Simulation summary

CaWO4 (calcium tungsten oxide) (P2/c) / DFT-r2SCAN / B0: 84 GPa [measured: CaWO4 (scheelite, I41/a): bulk modulus = 74 GPa (powder, ADXRD in diamond-anvil cell)]